Computed values

AlSnO3 (space group P-31m) by DFT (PBEsol) -> mean electron effective mass 0.31 electron masses
NbPt$_{3}$ (space group Pmmn) by DFT-LDA (remark: doubtful: it includes the strain energy of another functional's geometry) -> formation energy -0.68 eV per atom
Ta$_{2}$MnPd$_{9}$ (space group I4/mmm), I4/mmm order with 67% unlike pairs by PBEsol+DMFT (remark: not the ground state) -> largest lasting moment of a d shell in the paramagnet 3.989 μB, largest instantaneous moment of a d shell 4.054 μB
BaSr$_{3}$SeTe$_{3}$ (space group Amm2), -1% biaxial strain in the (010) plane by HSE06 hybrid DFT -> longest distance from Ba to its first shell of neighbours 3.433 Å, strain normal to the (010) plane 0.305 %
In$_{4}$B$_{3}$P$_{6}$Sb (space group R3m) by r2SCAN meta-GGA -> shear modulus (Hill average) 40.85 GPa, Young's modulus (Hill average) 104.9 GPa, elastic constant C11 121.8 GPa, elastic constant C12 54.91 GPa, elastic constant C13 45.55 GPa, elastic constant C33 207.7 GPa
Sc$_{2}$CI$_{2}$ (space group P$\bar{3}$m1), -1.5% biaxial strain in the (0001) plane by M06-SX -> theoretical band gap 0.68 eV
Ta$_{2}$MoOs (space group Fm$\bar{3}$m) by MACE-MPA-0 (machine-learned potential) -> formation energy -0.40 eV per atom
Hf$_{2}$ZrCo$_{9}$ (space group R$\bar{3}$m) by DFT-LDA -> density of states within about 0.4 eV of the Fermi level 1.530 states/eV per atom
AlBNP (space group C2/m) by r²SCAN+rVV10 -> shortest distance from Al to its first shell of neighbours 1.876 Å, longest distance from Al to its first shell of neighbours 2.087 Å
CaCoCuSi$_{2}$ (space group I$\bar{4}$m2) by SevenNet-0 (machine-learned potential) -> shear modulus (Hill average) 40.04 GPa, Young's modulus (Hill average) 106.7 GPa, elastic constant C11 154.5 GPa, elastic constant C12 76.45 GPa, elastic constant C13 85.74 GPa, elastic constant C33 154.6 GPa
YRh$_{2}$GeP (space group I4mm) by HISS -> theoretical band gap 0.00 eV
Li$_{2}$CdSiSe$_{4}$ (space group Pmn2$_{1}$) by DFT (PBEsol) -> mean electron effective mass 0.20 electron masses
Y2HfO5 (space group Cmcm), +2.4% biaxial strain in the (001) plane by PET-OMat-S (machine-learned potential) -> volume 16.2 Å³ per atom
InGa$_{3}$P$_{4}$ (space group P3m1) by PET-MAD-S 1.6 (machine-learned potential) -> volume 21.6 Å³ per atom
post-perovskite MgGeO3 (space group Cmcm), at 8 GPa by PET-OMAD-S (machine-learned potential) -> volume 8.8 Å³ per atom [expt.: MgGeO3 (C2/c) at ambient pressure: volume = 10.88 Å³/atom (293 K, diffraction)]
LTO La$_{2}$CuO$_{4}$, -1.5% uniaxial strain along [010] by DFT (PBEsol) -> density of states within about 0.4 eV of the Fermi level 0.172 states/eV per atom, energy relative to the unstrained cell 1.883 meV/atom, uniaxial stress, positive in tension -2.672 GPa